First-principles data

According to DFT (LDA), ordered Sn₀.₁₂₅Ge₀.₁₂₅Si₀.₇₅ (space group Cm) has a V/N of 21.2 Å3/atom.

According to DFT-PBEsol, calcium chromite (CaCr₂O₄) (space group I4₁/amd) has a largest local spin magnetic moment μ_spin of 2.842 Bohr magnetons. Measurements on CaCr2O4 (Pnma) find an ordered moment of 2.88 μB (for Cr, 1.5 K, neutron powder diffraction).

According to DFT-PBE, Nb₃Au intermetallic (space group Pm3̄n) has a D(E) averaged from about 0.4 eV below to about 0.4 eV above EF of 1.157 states/eV per atom.

At the HSE06@PBE level, the (11-20) surface of Al2PAs (space group P3m1) (4.0 Å film) shows a theoretical lowest direct band-gap energy E_dir of 3.027 eV.

According to DFT-PBEsol, Sb₂SiZn (space group R3m) has an a-axis length of 4.269 Å, a lattice parameter c of 20.73 Å, a theoretical density of 5.133 g/cm³, an average nearest-neighbor distance of 2.575 Å and a minimum interatomic distance of 2.543 Å.

According to PET-OMAD-S (machine-learned potential), a neutral C interstitial (Cᵢ) in BaAl₂ intermetallic (space group Fd3̄m) (24-atom cell, Al-rich) has an energy of formation of 1.06 eV.

At the RPBE level, wurtzite boron monophosphide(112̄0) (4.7 Å film) shows an electron affinity χ of 5.48 eV.

According to DFT (LDA), Li2ScBiS4 (space group C2/m) has a hole eff. mass (directional harmonic avg.) of 0.632 m0.